Computed values

| Formula | Space group | Case | experiment | Functional | Remark | Result |
|---|---|---|---|---|---|---|
| SnZrGe<sub>2</sub>Se<sub>8</sub> | Pmm2, no. 25 | under 8 GPa | - | DFT (LDA) | - | density of states within about 0.4 eV of the Fermi level 0.417 states/eV per atom |
| platinum (Pt) | - | - | - | rSCAN | doubtful | density of states within about 0.4 eV of the Fermi level 1.509 states/eV per atom |
| K<sub>2</sub>CoSe<sub>2</sub> | Ibam, no. 72 | spin-unpolarized | - | DFT-r2SCAN | - | density of states within about 0.4 eV of the Fermi level 0.806 states/eV per atom |
| ZrTa<sub>2</sub>C<sub>3</sub> | P2<sub>1</sub>/m, no. 11 | - | - | DFT-r2SCAN | - | density of states within about 0.4 eV of the Fermi level 0.273 states/eV per atom |
| NaVO2 | C2/m | - | ordered moment 0.98 μB (powder, for V) | r²SCAN+rVV10 | - | density of states within about 0.4 eV of the Fermi level 0.399 states/eV per atom; largest spin moment on one atom 1.752 μB |
| TiMo4Cr3N8 | P3m1 | - | - | optB86b-vdW | - | density of states within about 0.4 eV of the Fermi level 0.570 states/eV per atom |
| W<sub>6</sub>Cr<sub>7</sub> | R-3m, no. 166 | (0001) plane strained biaxially by +1.5% | - | SCAN | doubtful: the average over energy may be far from the value at the Fermi level itself, and can even change the other way | density of states within about 0.4 eV of the Fermi level 0.993 states/eV per atom |
| manganese gallium nitride (Mn<sub>3</sub>GaN) | P4/mmm, no. 123 | same cell size and shape as Mn<sub>3</sub>NiN | unstrained Mn3GaN (cubic, Pm-3m): ordered moment 2.34 μB (for Mn, 4.2 K) | optB86b-vdW | doubtful: the cells may be in different spin or electronic states, so their differences needn't come from the stated change | density of states within about 0.4 eV of the Fermi level 0.957 states/eV per atom; largest spin moment on one atom 1.661 μB |
| TiTaC<sub>2</sub> | P2/m, no. 10 | - | - | PBE+rVV10L | - | density of states within about 0.4 eV of the Fermi level 0.294 states/eV per atom |
| In<sub>8</sub>WSSe<sub>6</sub> | P3m1, no. 156 | under 0.5 GPa | - | rVV10 | - | density of states within about 0.4 eV of the Fermi level 0.321 states/eV per atom |
| CaZrRh<sub>2</sub>In<sub>10</sub> | Pmmm, no. 47 | -3.6% uniaxial deformation along [001] | - | WC | - | density of states within about 0.4 eV of the Fermi level 0.414 states/eV per atom |
| Pu2C3-type yttrium sesquicarbide | - | uniaxial strain ∥ [111]: -1.5%, transverse dimensions constant | - | DFT-PBEsol | - | density of states within about 0.4 eV of the Fermi level 0.350 states/eV per atom; energy relative to the unstrained cell 1.741 meV/atom; uniaxial stress, positive in tension -2.988 GPa |
| CoNiSn<sub>4</sub> | P4/nmm, no. 129 | - | - | DFT-r2SCAN | - | density of states within about 0.4 eV of the Fermi level 0.430 states/eV per atom |
| NbWMo<sub>2</sub>S<sub>8</sub> | P-6m2, no. 187 | under 1.5 GPa | - | PBE+D3(BJ) | - | density of states within about 0.4 eV of the Fermi level 0.187 states/eV per atom |
| CuAl2-type chromium diantimonide | I4/mcm, no. 140 | AFM, alternating (110) planes | CrSb2 (marcasite/loellingite type, Pnnm): ordered moment 1.94 μB (for Cr, 4 K, neutron diffraction) | rSCAN | - | density of states within about 0.4 eV of the Fermi level 0.501 states/eV per atom; largest spin moment on one atom 2.805 μB |
| TaNb<sub>5</sub>N<sub>6</sub> | P-62m, no. 189 | +1.6% (0001) biaxial strain, out-of-plane dimension fixed | - | DFT (LDA) | - | density of states within about 0.4 eV of the Fermi level 0.228 states/eV per atom; energy relative to the unstrained cell 13.69 meV/atom; mean in-plane stress, positive in tension 12.97 GPa |